First-principles data

In experiments on Ru (hcp, P63/mmc), the bulk modulus is 323.4 GPa (powder, 300 K, XRD compression curve to 151 GPa). At the BLYP level, Ru (Fm$\bar{3}$m) shows a bulk elastic modulus of 264 GPa. According to PBE+D4, Al$_{4}$TeSe$_{2}$S (P3m1) has a bulk elastic modulus of 33 GPa. At the PET-OMat-S (machine-learned potential) level, Zn6S5Te (P3m1) shows a bulk elastic modulus of 59 GPa. At the GFN1-xTB (tight binding) level, PbSi$_{3}$C$_{2}$Ge$_{2}$ (P3m1) shows a bulk elastic modulus of 94 GPa. According to GGA-PBE, L12 Fe3Ga (Pm-3m) has a bulk elastic modulus of 171 GPa. Experimentally, GaSb (F-43m) has a bulk modulus of 57 GPa. According to DFT-LDA, zinc-blende GaSb has a bulk elastic modulus of 57 GPa. According to GGA-PBEsol, ordered BeSe$_{0.25}$Te$_{0.75}$ (P$\bar{4}$m2) has a bulk elastic modulus of 64 GPa. According to PET-OMat-S (machine-learned potential), Nb4CrN5 (C2/m) has a bulk elastic modulus of 250 GPa.